DFT results

| crystal | symmetry | case | method | remark | calculated electronic band gap [eV] | expt. |
|---|---|---|---|---|---|---|
| Cd₂Mg₃S₂Te₃ | Cm | - | HSE06 hybrid DFT | - | 2.07 | - |
| Hf₂ZrGe₂ (hafnium zirconium germanide) | P4/mbm | - | HSE06 hybrid DFT | - | 0.00 | - |
| Mg2HgC3N6 | C2/m | - | DD-r²SCANH | - | 3.35 | - |
| MgSnS₂ (magnesium tin sulfide) | Pmm2 | - | WC | - | 0.00 | - |
| Pt₂Cu₃ intermetallic | R-3m | - | HSE12s | - | 0.00 | - |
| Pt₂In₃ intermetallic | P-3m1 | -2% [11-20] uniaxial strain | SOGGA | - | 0.00 | - |
| Pt₂Au₃ intermetallic | I4/mmm | - | HSE06 hybrid DFT | - | 0.00 | - |
| TiFe₃PtNi intermetallic | Amm2 | - | vdW-DF2 | doubtful | 0.00 | - |
| Hf₂Ge (hafnium germanide) | I4/mcm | under biaxial strain of +1.6% in the (110) plane | HISS+SOC | - | 0.00 | unstrained Hf2Ge (I4/mcm): band gap 0 eV (metallic, no gap) |
| IrGe (iridium germanide) | Pnma | - | HSE12 | - | 0.00 | band gap 0 eV (a metal, no gap) |
| Sr₄Al₅Si (strontium aluminum silicide) | Amm2 | - | HSE06 hybrid DFT | - | 0.00 | - |
| Sr₂CaCoS₆ (strontium calcium cobalt sulfide) | P2₁/c | same cell size and shape as Sr₂CaIrS₆ | HSE06 hybrid DFT | - | 0.15 | - |